Computed values

Crystal & Symmetry & Case & Theory & Remark & Theoretical band-gap energy [eV] & observed \\
\hline
(001) monoclinic Zr₂RhAu₆ surface & C2/m & 12.5 Å thick & HSE12s & - & 0.00 & - \\
monoclinic Bi₂Sb₂Ga₂Te₉ & C2/m & sheet, number of layers: 1 & HISS & - & 0.80 & - \\
(100) tetragonal RbKMgH₄ surface & I4mm & 6.1 Å thick & sX-LDA & - & 2.66 & - \\
orthorhombic Ta₂NbW₃ & Cmmm & - & HSE06 & - & 0.00 & - \\
(001) cubic Co₄GaSe₈ surface & F4̄3m & 5.0 Å thick & HSEsol & - & 0.00 & - \\
In2GaTe2Se & I4mm & - & HSE06 & - & 0.00 & - \\
orthorhombic ordered Na₀.₅Li₀.₅Ag₂Cl₃ & Cmmm & - & HSE06 & - & 2.72 & - \\
(001) cubic AuSnSb surface & P2₁3 & 10.0 Å thick & PBEsol & - & 0.00 & - \\
tetragonal WCo₃Al₂ & P4/mmm & - & HSE06 & - & 0.00 & - \\
(112̄0) hexagonal ordered SrAuP₀.₅As₀.₅ surface & P6̄m2 & 6.6 Å thick & r2SCAN+SOC & doubtful: the gap is so narrow that the bands may be crossed or inverted & 0.06 & - \\
Rb2K2CdP2 & R-3m & (11-20) surface, 5.8 Å film & HSE06 & - & 0.95 & - \\
(101) tetragonal InTe surface & I4/mcm & 8.1 Å thick & PBEsol & - & 0.20 & bulk InTe (I4/mcm): band gap = 0.22 eV (polycrystal, optical absorption) \\
hexagonal TaCrB₄ & P6/mmm & - & TM & - & 0.00 & - \\
(110) rock-salt CeO surface & - & 12.2 Å thick & r2SCAN & - & 0.00 & - \\
(101̄0) hexagonal Ca₃PdIn₃Sn₂ surface & P6̄2m & 13.1 Å thick & HSE06 & - & 0.00 & - \\
(100) tetragonal Mg₆AuGa surface & I4/mmm & 4.9 Å thick & r2SCAN & - & 0.00 & - \\
(101) tetragonal Ag₃Cu₇ surface & P4/mmm & 5.6 Å thick & vdW-DF2 & - & 0.00 & - \\
(100) monoclinic MnAuO₃ surface & P2₁/m & 17.8 Å thick & HSE06 & not the ground state & 0.15 & - \\
trigonal Sr₂Ag₂PBi & P3m1 & - & HSE06 & - & 0.00 & - \\
(100) monoclinic PtNi₆Zn₂ surface & C2/m & 7.6 Å thick & HSE06 & - & 0.00 & - \\
(100) tetragonal LaRhGa₃ surface & I4mm & 6.4 Å thick & HSE06 & - & 0.00 & - \\
orthorhombic ordered Mg₀.₅Hg₀.₅Te & Pmn2₁ & - & HSE06 & - & 1.30 & - \\
MoGeSi & P4/nmm & (100) surface, 8.5 Å film & HSE06 & - & 0.00 & - \\
Sc2CoSi2 & C2/m & (010) surface, 3.9 Å film & HSE06 & - & 0.00 & - \\